Task: estimate the WC result for Li2BiAsO6 in P4/m.
Answer: computed band gap 0.0 eV

Q: What does PBE give for ordered RuGe0.5Si0.5 in #123 ((110)-plane biaxial strain: +2%)?
A: The mean density of states in a window of roughly ±0.2 eV centred on EF is 0.178 states/eV per atom, the average vF is 7.457 10⁵ m/s, the strain energy is 9.943 meV/atom and the mean in-plane stress (negative in compression) is 5.478 GPa.

Q: What does r2SCAN+D3(BJ) give for a sheet of Bi2Sb2STe5 (remark: doubtful)?
A: The E_vac − E_CBM is 4.6 eV.

Task: estimate the r2SCAN result for Li2Pd in P6/mmm.
Answer: mean density of states in a window of roughly ±0.2 eV centred on EF 0.226 states/eV per atom and average vF 8.975 10⁵ m/s

Q: What does PBE give for a freestanding sheet of ZrSnSSe3 (+1.2% uniaxial strain along the shortest lattice vector)?
A: The work function φ is 6.0 eV.

Q: What does PET-MAD-S 1.6 (machine-learned potential) give for trigonal BaSi2 in P-3m1 (-4.5% biaxial strain in the (0001) plane, other dimensions held)?
A: The lowest optical phonon frequency at Γ (imaginary shown as negative) is 161.1 cm^-1.

Task: estimate the PBEsol result for CsCl-type CsH in Pm-3m.
Answer: mean atomic volume 26 Å³ per atom
Measurements on CsH (Fm-3m) find a volume of 32.40 Å³/atom (diffraction).

Task: estimate the SevenNet-0 (machine-learned potential) result for SnGeSi2O8 in P2/m (+1% uniaxial strain along [010]).
Answer: mean atomic volume 10 Å³ per atom

Task: estimate the PBE+D3 result for wurtzite silicon carbide (B4-type starting model).
Answer: bulk modulus B 219 GPa
Experimentally, SiC (β (cubic), F-43m) has a bulk modulus of 224 GPa.

Q: What does PBE give for Sc2Pd3Al3 in #115 (remark: doubtful: it includes the strain energy of another functional's geometry)?
A: The E_f is -0.7 eV/atom.

Q: What does LDA give for K4CdP2 in #166?
A: The computed band gap is 0.9 eV.

Q: What does PBEsol give for CdHg4S5 in I-4m2?
A: The C44 is 24.52 GPa, the VRH Poisson's ratio is 0.378, the longitudinal sound velocity vl (polycrystalline) is 3.402 km s⁻¹, the polycrystalline shear wave velocity is 1.506 km s⁻¹ and the θD from elastic constants is 172.5 K.